With PBE, we obtain for Cd3S2Se [P3m1, #156] (-3% biaxial strain parallel to (0001)) a min. optical phonon freq. at Γ (imag. as negative) of 33.86 1/cm.

Calculations on In2O3 [C2/m, #12] (+1% biaxial strain parallel to (100)) with r2SCAN+D4 (remark: doubtful) yield a reciprocal of the direction-averaged inverse hole effective mass of 2.338 m0.

With PBEsol, we obtain for wolframite InTaO4 [P2/c, #13] a V/N of 12.1 Å³ per atom. When it is measured, the volume is 11.98 Å³/atom (diffraction).

Calculations on WP2 [Cmc21] (+2.4% shear strain between [010] and [001]) with PET-MAD-S 1.6 (machine-learned potential) yield an elastic strain energy of 3.356 meV/atom and a σ_shear of 2.999 GPa.

With PBEsol, we obtain for In7P4As3 [Cm] (+2.4% biaxial strain in the (001) plane) a V/N of 27.3 Å³ per atom.

Calculations on NiAu7 [Fm-3m, #225] with PBE yield a V/N of 17.1 Å³ per atom.

With r2SCAN, we obtain for Li3W4O12 [Im-3m] a density of states N(E) averaged over approximately EF ± 0.4 eV of 0.171 states/eV per atom.

Calculations on MgCu3O4 [P-43m] with LDA yield a density of states N(E) averaged over approximately EF ± 0.2 eV of 1.031 states/eV per atom and a highest spin magnetic moment among all atomic sites of 0.000 μB.

Calculations on an isolated sheet of GaS (uniaxially strained by +0.8% along a shortest lattice vector) with PBEsol yield an ionization energy of 6.22 eV.

With MACE-MPA-0 (machine-learned potential), we obtain for ordered RuGe0.5Si0.5 [P4/mmm, #123] (+1% biaxial strain parallel to (110)) a V/N of 13.3 Å³ per atom.

Calculations on VNbO4 [I-4m2] (spins alternating (001) planes) with PBEsol yield a lattice parameter a of 3.858 Å, a c-axis length of 9.618 Å, a volumetric mass density of 4.821 g/cm3 and a mean nearest-neighbour (NN) spacing of 1.969 Å.

Calculations on ordered CsCl0.5Br0.5 [C2/m, #12] (+0.8% biaxial strain parallel to (001)) with PBE (remark: doubtful) yield a reciprocal of the direction-averaged inverse hole effective mass of 2.586 m0.

With PBE, we obtain for TiGe [F-43m, #216] (same cell size and shape as SnGe) (remark: without LO-TO splitting) a highest optical phonon frequency at Γ of 177 1/cm.

Calculations on rutile TiO2 [P42/mnm, #136] with GW (G0W0@PBE) yield a calculated VBM–CBM gap of 3.14 eV. When TiO2 (P42/mnm) is measured, the band gap is 3.0 eV (rutile, direct).

With HSE06@PBE, we obtain for GaB3P4 [P-43m, #215] (ordered P-42m structure) a calculated VBM–CBM gap of 1.11 eV.

With PBE, we obtain for PrCo6GaSi5 [P6mm, #183] a formation energy per atom of -0.42 eV/atom.

With PET-OMAD-S (machine-learned potential), we obtain for fluorite-type LuH2 [Fm-3m] a min. optical phonon freq. at Γ (imag. as negative) of 992.3 1/cm.

With PET-MAD-S 1.6 (machine-learned potential), we obtain for ZrTi2PdSi4 [Pm, #6] (+1.5% strain applied along the [010] axis) an elastic strain energy of 1.723 meV/atom and a σ (uniaxial, tension positive) of 2.287 GPa.

Calculations on HfMo2N3 [P-3m1] with PBE yield a V/N of 10.7 Å³ per atom.

Calculations on ordered Cd0.75Hg0.25O [Pm-3m, #221] with PBE yield a density of states N(E) averaged over approximately EF ± 0.4 eV of 0.093 states/eV per atom.

Calculations on InGaAl2N4 [P-42m] with PBE0@PBE yield a calculated direct band gap of 3.759 eV.

With PBE, we obtain for YSc2InN4 [I-4m2, #119] (+2.4% biaxial (110) strain at constant perpendicular cell length) a mean nearest-neighbour (NN) spacing of 2.306 Å, a shortest center-to-vertex distance in the Sc coordination polyhedron of 2.262 Å and a distance from Sc to its farthest first-shell neighbor of 2.371 Å.

Calculations on MnCuCoNi5 [Pmmm] with SevenNet-0 (machine-learned potential) (remark: without LO-TO splitting) yield a highest optical phonon frequency at Γ of 260 1/cm.

With PBEsol, we obtain for monoclinic ZnWO4 a calculated VBM–CBM gap of 2.80 eV.